DFT results

Task: estimate the r²SCAN result for SrScCl5 (C2/c).
Answer: total magnetic moment per atom 0.00 Bohr magnetons per atom

Q: What does GGA-PBE give for KBiF₄ (I4₁/amd)?
A: The calculated min. direct gap is 4.78 eV.

Q: What does GGA-PBEsol give for Zintl phase NaTl?
A: The mass density is 7.21 g/cc and the Fermi-level density of states is 0.33 per eV per atom.

Task: estimate the GGA-PBEsol result for La₃Th₄Sc₄ (I4/mmm).
Answer: atomic volume 28.8 Å³ per atom

Q: What does r2SCAN+rVV10 give for Te2S7 (C2)?
A: The heat of formation is 0.06 eV/atom.

Task: estimate the r²SCAN result for CrFe₂SnGe₂ (Cmmm).
Answer: total magnetic moment per atom 1.00 Bohr magnetons per atom

In experiments on CsNiI3 (P63/mmc), the volume is 36.41 Å³/atom (100 K, diffraction).
Q: What does r2SCAN+rVV10 give for CsNiI₃ (Pm3̄m)?
A: The atomic volume is 34.5 Å³ per atom.

Experiment gives TiCu (P4/nmm) a formation enthalpy of -19.2 kJ/mol (powder, high-temperature calorimetry).
Task: estimate the GGA-PBE result for B11 TiCu.
Answer: heat of formation -0.15 eV/atom

Task: estimate the a learned potential, harmonic, on a structure that the potential relaxed and DFT didn't result for Cu₃BeI₅ (P1).
Answer: lowest zone-center optical phonon frequency (MLIP, imaginary shown as negative) 32 1/cm, highest Γ-point phonon frequency without LO-TO splitting (machine-learning potential) 464 1/cm, phonon ω_min over cell-doubling q (ML potential, < 0 if imaginary) 18 1/cm, most negative phonon frequency (MLIP, 0 if no imaginary modes) 0 1/cm, highest phonon wavenumber calculated with a machine-learning force field 471 1/cm and average phonon frequency from a machine-learning interatomic potential 135 1/cm

Q: What does GGA-PBE give for Fe₄Co₃Ge (R3̄m)?
A: The mass density is 8.41 g/cc, the E_hull (compound itself excluded from the hull) is 16 meV per atom, the cohesive energy is 4.90 eV/atom and the Fermi-level density of states is 0.41 per eV per atom.

Q: What does HSE06 give for SrIn₂Se₄ (Cccm)?
A: The calculated Eg is 2.64 eV.

Task: estimate the r2SCAN+U result for KCuCr₂O₈ (C2/m).
Answer: atomic volume 14.4 Å³ per atom

Task: estimate the G₀W₀@r2SCAN result for Na6Cd2S5 (Imm2).
Answer: lowest direct QP gap from one-shot GW starting from r2SCAN 3.68 eV and difference between the direct and fundamental band gaps (G0W0 from r2SCAN) 0.00 eV

Q: What does r2SCAN with spin-orbit coupling give for CaBi2IBr3 (P21/m)?
A: The r²SCAN spin-splitting energy ΔE at the VBM is 0.000 meV, the Rashba spin-orbit coupling strength at the top of the valence band in r2SCAN is 0.00 eV Å, the spin splitting at the bottom of the conduction band with the r2SCAN meta-GGA is 0.000 meV, the Rashba parameter at the conduction band minimum (r2SCAN) is 0.00 eV Å and the valley splitting at the valence band maximum (r2SCAN) is 0.000 meV.

Q: What does r²SCAN give for CuCo4GaSe6 (C222)?
A: The atomic volume is 21.3 Å³ per atom.

Task: estimate the r²SCAN result for CeRu₂B₂ (Fddd).
Answer: highest magnetic moment on any atom 0.65 μ_B, magnetic polarization J 0.09 T, absolute DOS spin polarization at EF 61 % and energy of the lowest non-ferromagnetic order relative to the ferromagnetic state 4 meV per magnetic atom

Q: What does GGA-PBE give for SmNi₂Ge₂ (I4/mmm) (remark: 4f moments left out)?
A: The total magnetic moment per atom is 0.00 Bohr magnetons per atom.

Task: estimate the r²SCAN result for Ca₂HgTeO₆ (P2₁) (nonmagnetic calculation).
Answer: bulk elastic modulus 128 GPa

Task: estimate the r2SCAN+U result for LiMnFeO₃ (C222₁).
Answer: atomic volume 11.8 Å³ per atom

Q: What does r²SCAN give for NaNiRuO4 (P-1) (remark: the magnetic order is undecided)?
A: The highest magnetic moment on any atom is 1.41 μ_B, the magnetic polarization J is 0.00 T and the energy of the lowest non-ferromagnetic order relative to the ferromagnetic state is -124 meV per magnetic atom.

Task: estimate the r2SCAN+rVV10 result for RbCrMo₂O₈ (P3̄) (remark: the magnetic order is undecided).
Answer: total magnetic moment per atom 0.25 Bohr magnetons per atom

Task: estimate the r²SCAN result for Ce2CoIn8 (P4/mmm).
Answer: total magnetic moment per atom 0.00 Bohr magnetons per atom

Task: estimate the GGA-PBE result for Hf₃N₄ (P2/m).
Answer: total magnetic moment per atom 0.00 Bohr magnetons per atom

Q: What does r²SCAN give for Y₂ZrO₅ (Cmc2₁)?
A: The heat of formation is -3.80 eV/atom.